Simulation summary

[r2SCAN] barium titanium rhenium oxide (Ba2TiReO6) in R-3m, rhombohedral: V/N = 13.7 Å3/atom
[r2SCAN] Ca2Ir2Al in C2/c: E_form = -0.68 eV atom⁻¹
[r2SCAN] Pa2Ir2Sn intermetallic in P4/mbm, tetragonal: E_form = -0.92 eV atom⁻¹
[r2SCAN0] α-BeCl2: net magnetization = 0.00 Bohr magnetons per atom
[r2SCAN] Li3Ni4PtGa2 in R-3m: net magnetization = 0.00 Bohr magnetons per atom
[HSE06] tin oxide (SnO2) in P2/m, monoclinic: V/N = 12.0 Å3/atom [observed: SnO2 (P42/mnm): volume 11.91 Å³/atom (diffraction)]
[r2SCAN+U] manganese titanium tantalum oxide (MnTi7Ta2O20) in Cmmm, orthorhombic: V/N = 10.8 Å3/atom
[GW (G₀W₀@HSE06)] barium platinum fluoride (BaPtF4) in I4/mcm, tetragonal: calculated energy band gap = 6.72 eV